Computed values

Task: estimate the EAM (force field) result for Pd2Co8Ni (space group C2/m).
Answer: volume per atom 11.9 Å³ per atom

Q: What does DFT-r2SCAN give for GaSiP (space group Cm)?
A: The volume per atom is 20.2 Å³ per atom.

Q: What does DFT-r2SCAN give for Mo2OsTe4 (space group P-1)?
A: The volume per atom is 26.0 Å³ per atom.

Task: estimate the DFT-HSE06 result for CsInBr3 (space group Fm-3m).
Answer: volume per atom 39.4 Å³ per atom

Q: What does rev-vdW-DF2 give for GeTe (space group P212121)?
A: The volume per atom is 30.2 Å³ per atom.
Measurements on GeTe (Fm-3m) find a volume of 27.16 Å³/atom (diffraction).

Q: What does r2SCAN+rVV10 give for ScPt4Au (space group F-43m)?
A: The volume per atom is 16.9 Å³ per atom.

Q: What does DFT-PBEsol give for Pd4Hg3 (space group Immm)?
A: The volume per atom is 16.6 Å³ per atom.

Task: estimate the DFT-PBEsol result for MgSn2Sb2 (space group Cmc21).
Answer: volume per atom 27.4 Å³ per atom

Q: What does DFT-PBEsol give for Cu3AsS4 (space group P-43m)?
A: The volume per atom is 18.0 Å³ per atom.
In experiments on Cu3AsS4 (Pmn21), the volume is 18.46 Å³/atom (diffraction).

Task: estimate the DFT-r2SCAN result for HfTiSi2 (space group C2).
Answer: volume per atom 15.9 Å³ per atom

Q: What does PET-OMAD-S (machine-learned potential) give for CdAl4AsP3S (space group Pm)?
A: The volume per atom is 21.6 Å³ per atom.

Task: estimate the MACE-MPA-0 (machine-learned potential) result for TmSb (space group Fm-3m).
Answer: volume per atom 28.9 Å³ per atom
Measurements on TmSb (Fm-3m) find a volume of 28.14 Å³/atom (diffraction).

Task: estimate the rVV10 result for SnPt3S8 (space group P2/m).
Answer: volume per atom 20.3 Å³ per atom

Task: estimate the DFT-PBEsol result for Au7CdAg2 (space group C2/m).
Answer: volume per atom 17.1 Å³ per atom

Task: estimate the MACE-MPA-0 (machine-learned potential) result for Cd4SSe2Te (space group Amm2).
Answer: volume per atom 30.8 Å³ per atom

Task: estimate the N12 result for In3GaAlAsSb4 (space group Pm).
Answer: volume per atom 31.0 Å³ per atom

Q: What does r2SCAN+rVV10 give for PbCd2Se3 (space group C2/c)?
A: The volume per atom is 24.6 Å³ per atom.

Task: estimate the DFT-r2SCAN result for Hg4Zn2Se3Te3 (space group Cm).
Answer: volume per atom 30.2 Å³ per atom

Task: estimate the DFT-r2SCAN result for SnGe5Si2 (space group I-4).
Answer: volume per atom 23.3 Å³ per atom

Task: estimate the DFT-r2SCAN result for AgLi2AsTe4 (space group I-42m).
Answer: volume per atom 30.3 Å³ per atom

Q: What does SevenNet-l3i5 (machine-learned potential) give for Ga2Ge2O7 (space group C2/c)?
A: The volume per atom is 12.6 Å³ per atom.

Q: What does SevenNet-0 (machine-learned potential) give for Hf6ZrTiN2 (space group Fm-3m)?
A: The volume per atom is 18.6 Å³ per atom.

Q: What does HISS give for KNaLiNiO2 (space group I-4m2)?
A: The volume per atom is 14.7 Å³ per atom.

Task: estimate the DFT-PBEsol result for TiMnAl2 (space group P4/mmm).
Answer: volume per atom 14.2 Å³ per atom